First-principles data

HfTiSe4 (C2/m, #12), biaxially strained by -1.5% in the (001) plane by PBE+D3(BJ) => volume 22.0 Å³/atom
GeSi2N4 (Cc, #9), biaxially strained by +0.5% in the (010) plane by GFN1-xTB (tight binding) => volume 10.9 Å³/atom
Cs2CoSiO4 (Cmc2_1, #36) by PBE+U => volume 19.4 Å³/atom; vs measured: volume = 18.46 Å³/atom (diffraction)
InAl2P3 (P3m1, #156), biaxially strained by -3.6% in the (0001) plane by GFN1-xTB (tight binding) => volume 22.0 Å³/atom
In3PAs2 (P3m1, #156) by GFN1-xTB (tight binding) => volume 27.5 Å³/atom
AlNbO4 (Pnc2, #30), biaxially strained by -2.25% in the (100) plane by MACE-MPA-0 (machine-learned potential) => volume 10.2 Å³/atom
La2FeTiS6 (Fm-3m, #225) by GGA-PBE => volume 19.6 Å³/atom
Pb3C2Ge (Imm2, #44) by GGA-PBEsol => volume 22.3 Å³/atom
BaTiO3 (Amm2), +1.5% uniaxial strain along [010] by rigid-ion Morse (force field) (remark: doubtful) => volume 12.9 Å³/atom; vs measured: unstrained BaTiO3 (Amm2): volume = 12.85 Å³/atom (diffraction)
Cu4As2Se (P-6m2, #187) by GGA-PBEsol => volume 18.0 Å³/atom
WGeO4 (Pnna, #52), biaxially strained by -1% in the (010) plane by r2SCAN meta-GGA => volume 13.0 Å³/atom
K2Ni6O7 (P42/mnm) by PBE+U => volume 12.2 Å³/atom
GeSb2SeTe3 (R3m), +1.6% biaxial strain in the (0001) plane by rev-vdW-DF2 => volume 29.3 Å³/atom
CdMgTe2 (P3m1), +0.8% biaxial strain in the (0001) plane by PET-MAD-S 1.6 (machine-learned potential) => volume 34.8 Å³/atom
TaSi3C4 (P3m1, #156) by r2SCAN meta-GGA => volume 11.3 Å³/atom
CdCu3S4 (P3m1, #156) by PET-MAD-S 1.6 (machine-learned potential) => volume 19.0 Å³/atom
HfTiO4 (P-421m), +1% uniaxial strain along [100] by rev-vdW-DF2 => volume 11.4 Å³/atom
AgInTe2 (I-42d) by MACE-MPA-0 (machine-learned potential) => volume 35.1 Å³/atom; vs measured: volume = 33.02 Å³/atom (diffraction)
InTaCl8 (P2, #3), biaxially strained by +1.5% in the (010) plane by PET-OMat-S+D3(BJ) (machine-learned potential) => volume 28.3 Å³/atom
Li4SnSiP4 (Amm2) by SevenNet-l3i5 (machine-learned potential) (remark: doubtful: it relaxed to a cell whose proportions differ from the given one's by over 8%) => volume 19.0 Å³/atom
SnTi2O6 (C2, #5), biaxially strained by +1% in the (001) plane by rigid-ion Morse (force field) (remark: doubtful: this method may have relaxed the cell to another structure than the given one) => volume 20.8 Å³/atom
Sn4Ge2Se3Te3 (P2/m, #10), P = 4 GPa by r2SCAN meta-GGA => volume 26.2 Å³/atom
Ta2O5 (Pmmn, #59), biaxially strained by -2% in the (100) plane by PET-MAD-S 1.6 (machine-learned potential) => volume 13.4 Å³/atom; vs measured: unstrained Ta2O5 (Pmmm): volume = 12.73 Å³/atom (diffraction)
GeGa2Te4 (I-4m2, #119) by GGA-PBEsol => volume 26.5 Å³/atom
WVO4 (P21/c) by GGA-PBE => volume 11.0 Å³/atom
BaMg2Bi2 (P-3m1), -1.2% uniaxial strain along [0001] by DFT-LDA => volume 32.3 Å³/atom; vs measured: unstrained BaMg2Bi2 (P-3m1): volume = 33.63 Å³/atom (diffraction)
Pb2SiO4 (I4/mmm, #139) by SevenNet-l3i5 (machine-learned potential) => volume 13.7 Å³/atom; vs measured: Pb2SiO4 (C2): volume = 16.01 Å³/atom (diffraction)
ZrMoN2 (P-3m1) by GGA-PBEsol => volume 10.8 Å³/atom
WMo (Cmme, #67) by r2SCAN meta-GGA => volume 15.8 Å³/atom
NaNbO3 (R3c, #161) by DFT-LDA => volume 11.5 Å³/atom; vs measured: volume = 11.93 Å³/atom (84 K, diffraction)
HfZr2TiN4 (Pmm2, #25) by GGA-PBE => volume 11.5 Å³/atom
sphalerite (ZnS), [111] axis strained uniaxially by +1.5% by GGA-PBEsol => volume 19.4 Å³/atom; vs measured: unstrained ZnS (F-43m): volume = 19.78 Å³/atom (diffraction)